crystal; symmetry; method; remark; formation energy [eV per atom]; expt.
CuNa2SbS4; I-42m, #121; PET-OMAD-S (machine-learned potential); -; -0.5; -
CdBa2F6; P-3m1, #164; DFT-PBEsol; -; -3.3; -
Zr8Co2NiPt; P422; DFT-PBEsol; -; -0.4; -
Li3ReO4; I-42m; DFT-r2SCAN; -; -1.9; -
Sc2SiO5; Cmc21, #36; DFT-PBEsol; -; -3.3; -
ZnAlAsTe; R3m; DFT-r2SCAN; -; -0.5; -
BaLi2SiS4; I-42m, #121; PET-MAD-S 1.6 (machine-learned potential); -; -1.6; -
Ag5AuCu2; I4/mmm; DFT-HSE06; doubtful: it includes the strain energy of another functional's geometry; 0.0; -
CuNiLaSi2; I-4m2, #119; DFT (LDA); -; -0.7; -
Li2MgSiSe4; Pmn21, #31; DFT-r2SCAN; -; -1.1; -
GaSb; R-3m, #166; r2SCAN+rVV10; doubtful: it includes the strain energy of another functional's geometry; -0.1; GaSb (F-43m): formation enthalpy -41.9 kJ/mol, or -0.217 eV per atom
Sc2SbO2; I4/mmm; DFT-HSE06; -; -2.7; -
PTaO4; Cm, #8; SevenNet-l3i5 (machine-learned potential); -; -2.1; -
Sn2CaO5; C2/c, #15; DFT-PBEsol; -; -2.0; -
Zr4InAl; P-6m2; DFT-r2SCAN; -; -0.4; -
TaMo2Pt; Ama2; DFT-r2SCAN; -; -0.3; -